Computed values

Crystal & Space group & System & Functional & Remark & Highest spin moment of any atom [μB] & experiment \\
\hline
CaFeTaO$_{5}$ & #15 & - & LDA & - & 3.703 & - \\
Rb$_{3}$IrO$_{4}$ & #139 & - & TM & - & 0.962 & - \\
La3Ti2N6 & - & (101) film, about 8 Å thick (on the ordered crystal's own axes), with Cr for the outermost Ti & PBEsol & - & 0.714 & - \\
Na$_{2}$AcYS$_{4}$ & #10 & As$_{S}$ defect (next to 2 Ac, 3 Na and 1 Y), 1 of 16 replaced & LDA & doubtful: differences from other cells or methods may come from unequal k-meshes, smearings or other settings & 0.296 & - \\
rock-salt tin monotelluride & Fm-3m & rhenium on the tin site, substitution level 1/16 & PBEsol & - & 0.605 & - \\
BaFeS2O8 & P-3 & - & r2SCAN & - & 3.593 & - \\
double perovskite Ca$_{2}$NiWO$_{6}$ & - & - & PBEsol & - & 1.556 & ordered moment 1.94 μB (for Ni, 10 K, neutron powder diffraction) \\
MgV$_{2}$P$_{2}$O$_{10}$ & #12 & - & vdW-DF-cx & - & 0.980 & - \\
Sr$_{3}$CaS$_{4}$ & #65 & N$_{S}$ defect (next to 1 Ca and 5 Sr), 1 of 16 replaced & HSE06 & doubtful: two programs disagree under PBEsol & 0.869 & - \\
LiLa$_{2}$MoO$_{6}$ & #14 & neutral V$_{O}$ defect (site 3 of 3), 40 atoms per supercell & HSE06 & doubtful: two programs disagree under PBEsol & 1.256 & - \\
trirutile-type NiTa$_{2}$O$_{6}$ & - & - & r2SCAN+rVV10 & - & 1.695 & ordered moment 1.93 μB (for Ni, at 2 K, by neutron diffraction, on a powder) \\
Sr$_{3}$HfFe$_{2}$O$_{9}$ & #164 & - & MVS & - & 3.491 & - \\